DFT results

[r2SCAN+D3(BJ)-ATM] Ag7 Au4 Sb1 in #12: D(E) averaged from about 0.4 eV below to about 0.4 eV above E_F = 0.245 states/eV per atom
[HSE06] Ta2WCN2 in P1, S substituting for N (site 2 of 2), 1 in 12: D(E) averaged from about 0.4 eV below to about 0.4 eV above E_F = 0.152 states/eV per atom
[r²SCAN] Mo1 Ru2 Si3 Zr3 in #8, Ta_Zr defect (site 1 of 2), 1/9 substitution: D(E) averaged from about 0.4 eV below to about 0.4 eV above E_F = 0.353 states/eV per atom
[r²SCAN] Ba1 Ga2 Ge2 in #63, Ge_i^{0} defect, 30-atom supercell: D(E) averaged from about 0.4 eV below to about 0.4 eV above E_F = 0.199 states/eV per atom
[HSE06] Fe2 Si1 in #164, Sb_Si defect, 1/12 substitution: D(E) averaged from about 0.4 eV below to about 0.4 eV above E_F = 0.355 states/eV per atom, degree of spin polarisation around E_F = -29.08 %, total magnetic moment per cell = 53.72 Bohr magnetons, maximum site-projected spin moment = 2.995 Bohr magnetons
[HISS] Ag3 Sn1 in #221, Au_Ag defect, 1/24 substitution (remark: doubtful): D(E) averaged from about 0.4 eV below to about 0.4 eV above E_F = 0.240 states/eV per atom
[r2SCAN+SOC] LaThPt4Si4 in C2/m: D(E) averaged from about 0.4 eV below to about 0.4 eV above E_F = 0.520 states/eV per atom
[HSE06] PdNi2Ag3In9 in P3m1, Zn substituting for Ag (site 3 of 3), 1 in 9: D(E) averaged from about 0.4 eV below to about 0.4 eV above E_F = 0.249 states/eV per atom
[r²SCAN] Cr1 W1 in #221, substitutional vanadium on the W site, 25% V substitution: D(E) averaged from about 0.4 eV below to about 0.4 eV above E_F = 0.533 states/eV per atom
[N12] Cu6 Pt1 in #148: D(E) averaged from about 0.4 eV below to about 0.4 eV above E_F = 0.299 states/eV per atom
[LDA] Al2 Ge1 Ni5 in #12, As_Ge defect, 1/4 substitution: D(E) averaged from about 0.4 eV below to about 0.4 eV above E_F = 0.580 states/eV per atom
[PBEsol] Ru5 V3 in #55: D(E) averaged from about 0.4 eV below to about 0.4 eV above E_F = 0.603 states/eV per atom
[PBEsol] O6 Ta3 W1 in #146, Nb_Ta defect (site 3 of 3), 1/12 substitution (remark: doubtful: the cells may differ in a second way, such as a distortion that only some of them made, so their differences needn't come from the stated change): D(E) averaged from about 0.4 eV below to about 0.4 eV above E_F = 0.520 states/eV per atom
[r2SCAN+D3(BJ)] As2 Bi1 La4 Sb1 in #10, Sr_La defect (next to 3 As, 2 Bi and 1 Sb), 1/16 substitution: D(E) averaged from about 0.4 eV below to about 0.4 eV above E_F = 0.314 states/eV per atom
[r²SCAN] Hf7 Ir6 Mo2 Ti1 in #5: D(E) averaged from about 0.4 eV below to about 0.4 eV above E_F = 0.412 states/eV per atom, energy of mixing ΔE_mix (reference states: Ti4MoIr3 and Hf4MoIr3, both in space group I4/mmm) = 11.04 meV atom⁻¹
[PBEsol] Cr4 Sc1 W1 in #216, Mo_W defect, 25% Mo substitution: D(E) averaged from about 0.4 eV below to about 0.4 eV above E_F = 0.759 states/eV per atom
[AM05] inverse perovskite La3InO, V_La^{0} defect, 40-atom supercell: D(E) averaged from about 0.4 eV below to about 0.4 eV above E_F = 0.714 states/eV per atom
[HSE06] Ge1 La1 Zn1 in #119: D(E) averaged from about 0.4 eV below to about 0.4 eV above E_F = 0.453 states/eV per atom
[N12] Ga1 Mo6 Si1 in #200, In_Si defect, 1/4 substitution: D(E) averaged from about 0.4 eV below to about 0.4 eV above E_F = 0.502 states/eV per atom
[SOGGA] Ag1 Cd3 Pt1 in #8: D(E) averaged from about 0.4 eV below to about 0.4 eV above E_F = 0.284 states/eV per atom
[r²SCAN] Ca1 Ni3 O4 in #223, S_O defect, 1/16 substitution: D(E) averaged from about 0.4 eV below to about 0.4 eV above E_F = 0.307 states/eV per atom
[r²SCAN] Ag1 Co1 in #164, Ni_Co defect (3-fold site), 25% Ni substitution: D(E) averaged from about 0.4 eV below to about 0.4 eV above E_F = 0.717 states/eV per atom, degree of spin polarisation around E_F = -62.64 %, total magnetic moment per cell = 6.437 Bohr magnetons, maximum site-projected spin moment = 2.028 Bohr magnetons
[PBEsol] IrAl2O6 in P42/mnm, neutral O vacancy (site 2 of 2), 36-atom cell: D(E) averaged from about 0.4 eV below to about 0.4 eV above E_F = 0.463 states/eV per atom
[r2SCAN+rVV10] Au1 Co2 Cu2 Hf3 in #40: D(E) averaged from about 0.4 eV below to about 0.4 eV above E_F = 0.655 states/eV per atom
[r2SCAN+SOC] Sc8GeAs5 in I-4, Lu substituting for Sc (site 2 of 2), 1 in 16: D(E) averaged from about 0.4 eV below to about 0.4 eV above E_F = 0.855 states/eV per atom
[PBEsol] Ga1 Pt1 Sr1 in #187, Hg_Ga defect, 1/8 substitution: D(E) averaged from about 0.4 eV below to about 0.4 eV above E_F = 0.570 states/eV per atom
[HSEsol] Au1 Cu1 Mg4 Rh2 in #166: D(E) averaged from about 0.4 eV below to about 0.4 eV above E_F = 0.314 states/eV per atom
[LDA] Mn6 Sn6 Y1 in #191: D(E) averaged from about 0.4 eV below to about 0.4 eV above E_F = 0.834 states/eV per atom, degree of spin polarisation around E_F = -36.21 %, maximum site-projected spin moment = 3.456 Bohr magnetons; vs experiment: ordered moment 1.95 μB (single crystal, for Mn, 1.5 K, single-crystal neutron diffraction)
[PBEsol] TaNb3Co6Cu2 in Cm, neutral Ta-on-Nb antisite (next to 10 Co, 2 Cu, 3 Nb and 1 Ta), 36-atom cell: D(E) averaged from about 0.4 eV below to about 0.4 eV above E_F = 1.269 states/eV per atom
[PBEsol] TaNb2Cd2 in I4/mmm: D(E) averaged from about 0.4 eV below to about 0.4 eV above E_F = 0.654 states/eV per atom, energy of mixing ΔE_mix (reference states: Ta3Cd2 and Nb3Cd2, both in space group I4/mmm) = -5.344 meV atom⁻¹
[r²SCAN] C7 Nb2 Ta2 V3 in #166, Pb_V defect (site 2 of 2), 11.1% Pb substitution: D(E) averaged from about 0.4 eV below to about 0.4 eV above E_F = 0.432 states/eV per atom
[rVV10] B1 Pt2 in #194: D(E) averaged from about 0.4 eV below to about 0.4 eV above E_F = 0.525 states/eV per atom